PBEsol run on Cd3HgSTe3 (P3m1), -1.5% uniaxial strain along [11-20] finished: average volume per atom = 31.6 A^3/atom
r2SCAN run on ditantalum pentoxide (#12), 9 GPa finished: average volume per atom = 12.9 A^3/atom [experiment: Ta2O5 (Pmmm) at ambient pressure: volume 12.73 Å³/atom (diffraction)]
PET-OMAD-S (machine-learned potential) run on In5Al3N8 (#8) finished: average volume per atom = 13.4 A^3/atom
HSE06 run on YPdP (#194), biaxially strained by +2% in the (0001) plane finished: average volume per atom = 19.1 A^3/atom
PET-OMAD-S (machine-learned potential) run on HfZr3In2 (#164) finished: average volume per atom = 21.5 A^3/atom
SCAN+rVV10 run on BaCdTe2 (I-4m2) finished: average volume per atom = 35.5 A^3/atom
r2SCAN+rVV10 run on V3W5 (#229) finished: average volume per atom = 14.7 A^3/atom
MS-PBEl run on CrB-type YCo finished: average volume per atom = 20.2 A^3/atom
SCAN+rVV10 run on ScAuO2 (R-3m), +3% biaxial strain in the (0001) plane finished: average volume per atom = 14.2 A^3/atom
PBEsol run on B20 NiSi (P213), -1.2% uniaxial strain along [111] finished: average volume per atom = 11.1 A^3/atom [experiment: unstrained NiSi (Pnma): volume 12.10 Å³/atom (diffraction)]
PBEsol run on columbium, biaxially strained by +1% in the (001) plane finished: average volume per atom = 17.6 A^3/atom [experiment: unstrained Nb (Im-3m): volume 18.56 Å³/atom (diffraction)]
SevenNet-0 (machine-learned potential) run on Sr4NiPtCu2P4 (#44) finished: average volume per atom = 21.1 A^3/atom